formula  space group  system  experiment  theory  remark  result
Ca2LaPt2PdPb3  Amm2  -  -  vdW-DF-cx  doubtful: it includes the strain energy of another functional's geometry  formation energy from the elements -0.7 eV/atom
gadolinium ditelluride  P4/nmm  uniaxially strained by -1% along [001]  -  mBEEF  -  spin polarization around the Fermi energy -5.31 %; largest atomic spin magnetic moment 6.846 μB
ThCuPO  P4/nmm  +2% biaxial strain in the (110) plane  -  GAM  -  density of electronic states g(E) within roughly 0.2 eV on either side of the Fermi level 0.059 states/eV per atom; strain energy per atom 7.577 meV per atom; average in-plane stress (tensile positive) 4.187 GPa
Ga6Se5S  P3m1  -  -  rev-vdW-DF2  -  conduction-band effective mass 0.12 m_e
SrPtGe3  I4mm  -4.5% equibiaxial strain in (001)  -  rev-vdW-DF2  -  density of electronic states g(E) within roughly 0.2 eV on either side of the Fermi level 0.275 states/eV per atom; strain energy per atom 30.56 meV per atom; average in-plane stress (tensile positive) -5.407 GPa
keatite (silica)  -  -  SiO2 (amorphous): electron mass 0.5 m_e (film, tunnelling effective mass, thermally grown thin oxide, Fowler-Nordheim tunnelling)  r²SCAN  -  conduction-band effective mass 0.53 m_e
Rh2NiCuAl4  Amm2  -  -  r²SCAN  -  theoretical density 7.047 g/cm^3; average distance from each atom to its closest neighbor 2.528 Å; lattice constant a 4.209 Å; unit-cell parameter b 5.739 Å; lattice constant c 8.505 Å; average Rh-site bond length (14 nearest neighbors) 2.721 Å
Na2BePbP2  P3m1  -3% equibiaxial strain in (0001)  -  LDA  doubtful: the gap is so narrow that the bands may be crossed or inverted  calculated smallest direct gap 0.201 eV
Ti2Nb2WRu3  I4mm  -  -  r²SCAN+rVV10  doubtful: it includes the strain energy of another functional's geometry  total energy with respect to the P4mm configuration with 17% unlike-atom pairs -19.62 meV per atom
chalcopyrite silver aluminum selenide  -  -  band gap 2.55 eV (chalcopyrite)  HSE  -  calculated smallest direct gap 2.326 eV; median optical transition energy E_med 6.600 eV
C6HBr2N3O6  C2  at a pressure of 1.5 GPa  C6HBr2N3O6 (C2) at ambient pressure: volume 14.61 Å³/atom (296 K, diffraction)  r²SCAN+D3(BJ)  -  average volume per atom 13 Å³/atom
Hf5Ni4Ge  P4/mmm  -  -  GGA-PBEsol  without LO-TO splitting  top zone-centre optical mode 200 cm⁻¹
Ni2S  Cmcm  -  -  r²SCAN+rVV10  -  average volume per atom 14 Å³/atom
NiPdSn8  C222  -  -  HSE  -  calculated electronic band gap 0.0 eV
CrPt4RhP  P4/mmm  -  -  GGA-PBEsol  -  transverse sound velocity vt of the polycrystalline aggregate 2.386 km s⁻¹; Debye temperature from elastic constants 326.9 K
Ca2NiCd3Ga4  P-4m2  -  -  GGA-PBEsol  -  calculated electronic band gap 0.0 eV